{"formula": "TiSe2", "sg": "P42/mnm", "experiment": "TiSe2 (P-3m1): volume 21.80 Å³/atom (diffraction)", "xc": "SCAN", "volume [A^3/atom]": 22.7}
{"formula": "ZrIrPtZn", "sg": "I-4m2", "xc": "BEEF-vdW", "volume [A^3/atom]": 16.4}
{"formula": "Zn2YCa", "sg": "Fm-3m", "xc": "HSE06", "volume [A^3/atom]": 23.9}
{"formula": "In2Ag3I5", "sg": "C2/m", "xc": "PBEsol", "volume [A^3/atom]": 30.7}
{"formula": "ordered Mg0.2Cd0.8Se0.4Te0.6", "sg": "R3m", "xc": "PET-OMat-S (machine-learned potential)", "volume [A^3/atom]": 33.3}
{"formula": "ordered In0.8Al0.2P0.2As0.8", "sg": "Imm2", "case": "uniaxial strain ε = +3% along [100]", "xc": "HSE06", "volume [A^3/atom]": 27.1}
{"formula": "Co2TaTiSi2", "sg": "Amm2", "xc": "r2SCAN+SOC", "volume [A^3/atom]": 12.9}
{"formula": "beta-CuCNS", "sg": "P63mc", "case": "under biaxial strain of -1% in the (10-10) plane", "experiment": "unstrained CuCNS (Pbca): volume 16.53 Å³/atom (diffraction)", "xc": "MACE-MPA-0 (machine-learned potential)", "volume [A^3/atom]": 17.8}
{"formula": "RbAsH", "sg": "P-1", "xc": "PBEsol", "remark": "doubtful: it relaxed to a cell whose proportions differ from the given one's by over 8%", "volume [A^3/atom]": 24.8}
{"formula": "InO", "sg": "I4/mmm", "xc": "PBEsol+D3(BJ)-ATM", "volume [A^3/atom]": 17.8}
{"formula": "W2Al", "sg": "I4/mcm", "xc": "PBEsol", "volume [A^3/atom]": 15.1}
{"formula": "AsO2", "sg": "Im-3m", "experiment": "AsO2 (Pnma): volume 13.63 Å³/atom (diffraction)", "xc": "rVV10", "volume [A^3/atom]": 12.3}
{"formula": "PbSiO4", "sg": "P2221", "xc": "AM05", "volume [A^3/atom]": 18.6}
{"formula": "ordered TiSi0.5Ge0.5", "sg": "P2/m", "xc": "HSE06", "volume [A^3/atom]": 15.2}
{"formula": "Pd2PtTi", "sg": "P4/mmm", "xc": "LDA", "volume [A^3/atom]": 14.2}
{"formula": "SnZr2S6", "sg": "C2/m", "xc": "rVV10", "volume [A^3/atom]": 23.5}
{"formula": "PdTe2", "sg": "P-3m1", "case": "-1.5% uniaxial strain along [0001]", "experiment": "unstrained PdTe2 (P-3m1): volume 23.90 Å³/atom (113 K, diffraction)", "xc": "LDA", "volume [A^3/atom]": 23.2}
{"formula": "Ga3CuAs2Se2", "sg": "P-4m2", "xc": "r2SCAN", "volume [A^3/atom]": 22.3}
{"formula": "NbP", "sg": "Pnma", "xc": "HSE06", "volume [A^3/atom]": 16.0}
{"formula": "ordered Pd3In1.5Ga0.5Ti", "sg": "Cmmm", "xc": "SOGGA11", "volume [A^3/atom]": 17.2}
{"formula": "ordered In0.25Ga0.75P", "sg": "R3m", "xc": "PBEsol", "volume [A^3/atom]": 21.4}
{"formula": "VAg3Te4", "sg": "P-43m", "case": "under biaxial strain of +1% in the (110) plane", "xc": "PBEsol", "volume [A^3/atom]": 31.2}
{"formula": "Nb2TaHfGe2", "sg": "I4mm", "xc": "PET-MAD-S 1.6 (machine-learned potential)", "volume [A^3/atom]": 17.6}
{"formula": "TaScBa2O6", "sg": "C2/m", "xc": "HSE06", "volume [A^3/atom]": 13.9}
{"formula": "ordered Ga0.4Al0.6Bi", "sg": "I-4m2", "xc": "HISS", "volume [A^3/atom]": 31.5}
{"formula": "SrCaMgPBi", "sg": "Cmc21", "xc": "r2SCAN+D3(BJ)-ATM+SOC", "volume [A^3/atom]": 28.8}
{"formula": "ordered In0.5Ga0.5Se0.5Te0.5", "sg": "P1", "xc": "HSE06+D3", "volume [A^3/atom]": 30.5}
{"formula": "CsRbNaAlH6", "sg": "F-43m", "xc": "AM05", "volume [A^3/atom]": 15.0}
{"formula": "PdGeSe4", "sg": "P2/m", "xc": "rVV10", "volume [A^3/atom]": 23.0}
{"formula": "InAl3Sb2As2", "sg": "Cm", "xc": "PBEsol", "volume [A^3/atom]": 27.2}
{"formula": "InZnTi4O2", "sg": "P-6m2", "case": "under biaxial strain of -2.4% in the (10-10) plane", "xc": "r2SCAN+D3(BJ)-ATM+SOC", "volume [A^3/atom]": 13.1}
{"formula": "FeNb5", "sg": "P4/mmm", "case": "under biaxial strain of +1.6% in the (001) plane", "xc": "PBEsol", "volume [A^3/atom]": 16.6}